Simulation summary

Be2Ti5B8 (P2/m) | DFT (r2SCAN) | cell volume per atom: 9 A^3/atom
Ga3Hg2Cu3Ge4Te16 (P2) | hybrid DFT (HSE06) | cell volume per atom: 31 A^3/atom
ZnSi8S (R3m) | DFT (r2SCAN) | cell volume per atom: 20 A^3/atom
Ni4LiO8 (C2/m) | r2SCAN+U | cell volume per atom: 10 A^3/atom
MgPtBi (F-43m) | DFT-LDA | cell volume per atom: 22 A^3/atom
NiCu2GeO4 (P2/m) | r2SCAN+U | cell volume per atom: 11 A^3/atom
W3TiN4 (Pm-3m) | DFT (r2SCAN) | cell volume per atom: 10 A^3/atom
silicon carbide (P3m1) | hybrid DFT (HSE06) | cell volume per atom: 10 A^3/atom [experiment: SiC (R3m): volume 10.35 Å³/atom (diffraction)]